According to r2SCAN+D4, the (110) surface of BaSiF6 (Fm-3m) (6.0 Å film) has an electron affinity of 1.7 eV.

At the TASK level, the (100) surface plane of LaSeCl (Pnma) (18.8 Å film) shows an electron affinity of 3.8 eV.

At the LDA level, a sheet of SbGaTe3 (P21/m) (1 layer) shows an electron affinity of 4.8 eV.

According to HSE12s, the (100) surface plane of Ba2MgAs2 (Cmc21) (9.1 Å film) has an electron affinity of 2.5 eV.

According to HSE06, the (100) surface plane of Y5SbBi4 (I4/m) (9.8 Å film) (remark: doubtful: this k-mesh is coarse for a metal) has an electron affinity of 4.0 eV.

According to r2SCAN+D3(BJ)-ATM, a sheet of ZrSe2 (R-3m) (2 layers) has an electron affinity of 5.2 eV. Measurements on ZrSe2 (P-3m1) find an electron affinity of 5.02 eV ((001) face, photoemission threshold minus known band gap).

At the r²SCAN level, a (110) film of PbZrF6 (about 9 Å thick, with H for the outermost F) shows an electron affinity of 2.9 eV.

According to HISS, the (100) surface plane of ordered Ge0.25Si0.75 (Pmmn) (11.7 Å film, hydrogen-capped) has an electron affinity of 3.3 eV.

At the r²SCAN level, the (100) surface plane of Hg4ZnSe2Te3 (Imm2) (8.9 Å film) shows an electron affinity of 4.4 eV.

According to optPBE-vdW, the (101) surface plane of LuAgTe2 (P-421m) (7.7 Å film) has an electron affinity of 4.0 eV.

According to HSE06, the (11-20) surface plane of HfTiNi2Si2 (R3m) (9.9 Å film) has an electron affinity of 4.0 eV.

According to PBEsol, the (010) surface plane of Al2BAs3 (Imm2) (17.1 Å film) has an electron affinity of 4.2 eV.

At the r²SCAN level, the (10-11) surface plane of Li6UO6 (R-3m) (10.3 Å film) shows an electron affinity of 2.6 eV.

At the HSE03 level, the (010) surface of HfGeN2O (Cc) (9.3 Å film) (remark: doubtful: the cells may differ in a second way, such as a distortion that only some of them made, so their differences needn't come from the stated change) shows an electron affinity of 2.5 eV.

At the PBEsol level, the (010) surface of TlI3 (Pnma) (9.3 Å film) shows an electron affinity of 4.5 eV.

At the r²SCAN level, the (110) surface plane of Cs2AgRhF6 (Fm-3m) (6.2 Å film) shows an electron affinity of 3.8 eV.

According to LDA, a sheet of HfPt3S8 (C2/m) (2 layers) has an electron affinity of 5.5 eV.

At the rev-vdW-DF2 level, a sheet of HfZrTiS6 (Cm) (2 layers) shows an electron affinity of 5.8 eV.

At the MGGAC level, the (100) surface of AgGaS2 (Pmn21) (3.9 Å film) shows an electron affinity of 3.3 eV.

According to MVS, the (11-20) surface plane of RbAgF2 (R-3m) (12.3 Å film) has an electron affinity of 2.0 eV.

At the r²SCAN level, a (10-10) film of Cs2LaAgI6 (about 7 Å thick, with Cl for the outermost I) shows an electron affinity of 2.0 eV.

According to r2SCAN+D3(BJ), the (010) surface plane of ordered AlAs0.5Sb0.5 (Pmc21) (21.7 Å film) has an electron affinity of 4.0 eV.

At the HSEsol+SOC level, the (010) surface of AgBi2S3F (P21/m) (3.9 Å film) shows an electron affinity of 3.9 eV.

At the HSE06 level, the (010) surface plane of InGaS2Se (Cm) (3.8 Å film) shows an electron affinity of 3.5 eV.